Computed values

r2SCAN+rVV10 run on Cd2CuInS4 [I-42m, No. 121] finished: modulus of elasticity in shear = 20 GPa, Young's modulus (Y) = 56 GPa
r2SCAN+rVV10 run on NiSc2 [Fd-3m, No. 227] finished: ΔEf = -0.32 eV per atom
r²SCAN run on GaSc2Sn3 [I4_1/amd, No. 141], (114) surface plane finished: E_vac − EF = 4.02 eV
B3LYP, of the electrons alone, at long wavelengths run on BaO2Zn [P3_121, No. 152] finished: birefringence = 0.005, index of refraction = 1.894
r²SCAN run on ScTe5 [P-1, No. 2] finished: total magnetic moment per atom = 0.00 μB per atom
HSE06 run on Ni2Mn3O8 [C2/m], temperature: 300 finished: fraction of the scattering of heat-carrying phonons arising from four-phonon (4ph) processes in an HSE06 Boltzmann transport calculation at 300 K = 3.2 %, cutoff MFP giving half of the total lattice thermal conductivity at 300 K by the BTE with the HSE06 hybrid functional = 106.7 nm
r²SCAN run on ABW-type CsFeO4Si, gap: HSE06, wavelength: 589, thickness: 500 finished: theoretical Kane energy EP of the lowest direct interband transition = 0.02 eV
r²SCAN run on MnNi7 [Fm-3m, No. 225] finished: modulus of elasticity in shear = 102 GPa, Young's modulus (Y) = 263 GPa
Boltzmann equation in r2SCAN+rVV10 run on PRbSe3 [P3_121, No. 152] finished: off-diagonal share of the lattice thermal conductivity at 300 K from r2SCAN Boltzmann transport = 56.98 %, highest-to-lowest directional ratio of lattice thermal conductivity κl at 300 K obtained by solving the BTE with r2SCAN force constants = 1.56, smallest eigenvalue of the κL tensor at 300 K (r2SCAN-BTE) = 0.25 W/(m K), average phonon linewidth-to-frequency ratio at 300 K from the Boltzmann transport equation with r2SCAN = 7.00 %, directionally averaged lattice thermal conductivity κL at 300 K from the r2SCAN phonon BTE = 0.30 W/(m K)
r2SCAN, with independent particles run on Te2Zr [P-3m1, No. 164] finished: extinction coefficient κ of the film at a wavelength of 248 nm = 2.18, index of refraction of the film at 248 nm = 2.19
HSE06, on the structure from r2SCAN run on Li2MnSnSe4 [I-4] finished: high-frequency dielectric constant = 5.10
a fit to the RPA's screening (on r2SCAN's bands) run on In2S3 [I4_1md, No. 109] finished: inverse screening length = 1.16 Å⁻¹
r²SCAN run on Ca3ZnO4 [P63mc] finished: mass per unit volume = 3.42 g cm⁻³, decomposition energy (negative if stable) = 128 meV per atom, E_coh per atom = 5.08 eV per atom
r²SCAN run on DyNbO4 [I41/a], (101) surface finished: E_surf = 1.26 J m⁻²
PBEsol run on double perovskite GeLa2MgO6, temperature: 300 finished: largest principal value of the PBEsol BTE lattice thermal conductivity tensor at 300 K = 2.52 W/(m K), directionally averaged isotopically pure lattice thermal conductivity κ_lat at 300 K from the Boltzmann transport equation with the PBEsol functional = 2.06 W/(m K), proportion of heat-carrying phonon scattering caused by 4-phonon interactions at 300 K (Peierls-Boltzmann equation, DFT-PBEsol) = 21.7 %, Λ50 (PBEsol phonon BTE, 300 K) = 1.9 nm, PBEsol lattice thermal conductivity κa at T = 300 K from the Peierls–Boltzmann equation = 1.80 W/(m K), κL along b at 300 K (BTE, PBEsol) = 1.80 W/(m K)
r²SCAN run on O4PdS [C2/c, No. 15] finished: bulk modulus B0 = 26 GPa
r²SCAN run on BaNb5O8 [P4/m] finished: total magnetic moment per atom = 0.00 μB per atom
strained cells' stresses (r2SCAN) run on ZnIn2Te4 [I-4] finished: P-wave modulus M as provided to AMSET = 52 GPa
r²SCAN run on Hf2NbTc3 [P4/mmm, No. 123] finished: mass per unit volume = 12.33 g cm⁻³, decomposition energy (negative if stable) = 0 meV per atom, E_coh per atom = 6.85 eV per atom, density of states at the Fermi level = 0.81 per eV per atom
r2SCAN+rVV10 run on Fe5Sn [Cmmm, No. 65] finished: ΔEf = 0.08 eV per atom
r²SCAN run on PdRuSr4 [C2/c, No. 15] (remark: the magnetic order is undecided) finished: largest site-resolved magnetic moment = 0.59 Bohr magnetons, magnetisation μ0M = 0.04 T, Fermi-level spin polarization magnitude = 11 %, energy of the lowest non-ferromagnetic order relative to the ferromagnetic state = 3 meV per magnetic atom
r2SCAN+rVV10 run on AgMg2InTe4 [I-42m] finished: cell volume per atom = 33.6 A^3/atom
r²SCAN run on PtSi2Zr2 [C2/m, No. 12] finished: total magnetic moment per atom = 0.00 μB per atom
HSE06 run on CuNbO3 [R-3, No. 148] finished: theoretical minimum direct band gap = 2.41 eV; vs experiment: CuNbO3 (C2/m): smallest direct gap 2.09 eV (powder, diffuse reflectance)
r²SCAN run on VFe4Co [P3m1], (11-21) surface finished: E_surf = 2.79 J m⁻²
HSE06 run on Cd2MgSSe2 [Cmc2_1, No. 36] finished: theoretical energy band gap = 2.46 eV
r²SCAN run on CuF6Ni [R-3, No. 148] (remark: the magnetic order is undecided) finished: total magnetic moment per atom = 0.12 μB per atom
r2SCAN+rVV10 run on vacancy-ordered double perovskite Cs2TcCl6 [Fm-3m] finished: largest site-resolved magnetic moment = 2.07 Bohr magnetons, magnetisation μ0M = 0.00 T, energy of the lowest non-ferromagnetic order relative to the ferromagnetic state = -5 meV per magnetic atom
r2SCANh run on O8Sr2Ti3 [Cmm2, No. 35] finished: low-frequency dielectric constant = 92.5
LDA run on B3Cr2 [Cmcm, No. 63], (131) surface plane, no spin finished: E_vac − EF = 5.33 eV
G0W0 from r2SCAN run on Au2Cd3 [P-3m1] finished: hot-electron lifetime at 2 eV (G0W0) = 16.1 fs, G0W0 electron inelastic mean free path at 2 eV = 17.7 nm, G0W0 electron inelastic mean free path at 5 eV = 4.06 nm, inelastic lifetime τ of 2 eV holes in the G0W0 approximation = 9.4 fs, hot-hole inelastic mean free path λh at 2 eV from one-shot GW = 9.9 nm
r2SCAN+U run on NiTiWO6 [P42nm] finished: largest site-resolved magnetic moment = 1.69 Bohr magnetons, magnetisation μ0M = 0.00 T, energy of the lowest non-ferromagnetic order relative to the ferromagnetic state = -4 meV per magnetic atom